DFT results

When LuNi (Pnma) is calculated with BLYP, the enthalpy of formation is -0.60 eV per atom. In experiments on LuNi (Pnma), the formation enthalpy is -94.59 kJ/mol (powder, high-temperature direct synthesis calorimetry).

When CuMnO2 (C2/m) is calculated with PBE0, the G_iso is 46.0 GPa, the E (polycrystalline average) is 122 GPa, the orientation-averaged Poisson's ratio is 0.332, the C11 is 119 GPa, the C12 is 53.9 GPa and the C13 is 73.3 GPa.

We ran DFT-PBEsol on zircon-type ZrSiO₄ and found that its static εr is 12.8. As measured, it has a static permittivity of 12.5 (zircon).

When o-LiBH₄ is calculated with hybrid DFT (HSE06), the calculated Eg is 8.38 eV.

When O'3-NaNiO₂ (C2/m) is calculated with r²SCAN0, the enthalpy of formation is -1.56 eV per atom.

We ran DFT (r2SCAN) on rock-salt MnS and found that its cohesive energy per atom is 4.16 eV per atom. In experiments on it, the cohesive energy is 4.03 eV per atom.

We ran DFT (r2SCAN) on SrBi₂O₆ (P-31m) and found that its calculated direct gap Eg^dir is 2.00 eV.

When orthorhombic Ba₂SiO₄ (Pnma) (on the r2SCAN structure) is calculated with RPA, the cohesive energy per atom is 5.86 eV per atom.

When Cs2AgF4 (Cmce) is calculated with RPBE, the length of lattice vector a is 14.724 Å, the b-axis length is 6.953 Å and the c lattice constant is 6.953 Å.

We ran DFT (LDA) on Fe2SiO4 (Pnma) and found that its C33 is 342 GPa, its C44 is 62.6 GPa and its C66 is 46.2 GPa.

When uvarovite (Ca₃Cr₂Si₃O₁₂) is calculated with SCAN, the V/N is 10.7 Å^3/atom. Measurements on it find a volume of 10.79 Å³/atom (diffraction).

When B2 ScIr (Pm-3m) is calculated with PET-OMATPES (a learned potential that was trained on r²SCAN), at its own relaxed structure and not DFT's, the V/N is 16.7 Å^3/atom. In the lab, ScIr (Pm-3m) shows a volume of 16.48 Å³/atom (diffraction).

When K₂CuGa₃Se₆ (C2/c) (on the r2SCAN+rVV10 structure) is calculated with hybrid DFT (HSE06), the calculated Eg is 2.38 eV.

When rock-salt ZrN is calculated with DFT-PBEsol, the length of lattice vector a is 4.553 Å. In the lab, ZrN (Fm-3m) shows a = 4.57 Å.

When CsLu₇Se₁₁ (Cmce) is calculated with r²SCANh, the enthalpy of formation is -2.14 eV per atom.

When TbVO₄ (I4₁/amd) is calculated with vdW-DF-cx, the length of lattice vector a is 7.152 Å and the c lattice constant is 6.277 Å. In experiments on TbVO4 (I41/amd), a = 7.177, c = 6.326 Å (powder).

When Cu₂MnIn (Fm-3m) is calculated with LAK, the length of lattice vector a is 6.309 Å. Experiment gives Cu2MnIn (Fm-3m) a = 6.187 Å (diffraction).

When SeCl₄ (C2/c) is calculated with revTPSS (remark: it relaxed far from the starting structure), the calculated direct gap Eg^dir is 3.34 eV.

When Bi₇O₅F₁₁ (C2) is calculated with DFT-PBE, the enthalpy of formation is -2.03 eV per atom.

When lead hexaferrite (PbFe₁₂O₁₉) is calculated with r²SCAN+U, the V/N is 10.9 Å^3/atom. Measurements on it find a volume of 10.44 Å³/atom (diffraction).

When orthorhombic SrHfO₃ (Pnma) (on the r2SCAN structure) is calculated with DD-RSH-CAM with spin-orbit coupling, the calculated Eg is 7.18 eV. When SrHfO3 (Pnma) is measured, the band gap is 6.1 eV (film, spectroscopic ellipsometry).

When otavite (CdCO₃) (R-3c) is calculated with DFT (r2SCAN), the compression modulus is 104 GPa. Experimentally, it has a bulk modulus of 98 GPa (powder, 295 K, X-ray P-V data to 7.3 GPa).

When Li2ZnGe (F-43m) is calculated with MS2, the V/N is 13.9 Å^3/atom. Measurements on Li2ZnGe (F-43m) find a volume of 14.28 Å³/atom (diffraction).

When cubic Cs₂NaFeCl₆ is calculated with vdW-DF-cx, the length of lattice vector a is 10.300 Å. Experimentally, it has a = 10.333 Å (X-ray powder diffraction).

When Ni₄B₃ (Pnma) (on the r2SCAN structure) is calculated with RPA, the enthalpy of formation is -0.19 eV per atom. Experimentally, it has a formation enthalpy of -179.1 kJ/mol (orthorhombic, 298 K).

When rock-salt SmS (Fm-3m) (4f electrons in the valence) is calculated with r²SCAN0, the V/N is 27.0 Å^3/atom. Measurements on it find a volume of 23.15 Å³/atom (diffraction).

We ran SCAN on KCu₃S₂ (C2/m) and found that its V/N is 17.5 Å^3/atom. Measurements on it find a volume of 18.23 Å³/atom (diffraction).

When C15 ZrMo₂ (Fd-3m) is calculated with vdW-DF-cx, the G_iso is 59.8 GPa, the E (polycrystalline average) is 163 GPa, the orientation-averaged Poisson's ratio is 0.365, the C11 is 271 GPa, the C12 is 168 GPa and the C13 is 168 GPa. In the lab, it shows a shear modulus of 66.1 GPa (longitudinal and transverse sound velocities).

When WOCl₄ (I4) is calculated with r²SCAN0, the calculated direct gap Eg^dir is 4.10 eV.

When C14 HfAl2 (P63/mmc) (on the r2SCAN structure) is calculated with RPA, the enthalpy of formation is -0.44 eV per atom.

When mullite-type Bi₂Ga₄O₉ is calculated with HSE06, corrected for spin-orbit coupling, the enthalpy of formation is -1.64 eV per atom.

We ran r²SCAN with independent particles and r²SCAN's gap on cubic BN (on the r2SCAN structure) and found that its clamped-ion dielectric permittivity ε(∞) is 4.42. In the lab, it shows an electronic permittivity of 4.46 (zincblende, 300 K).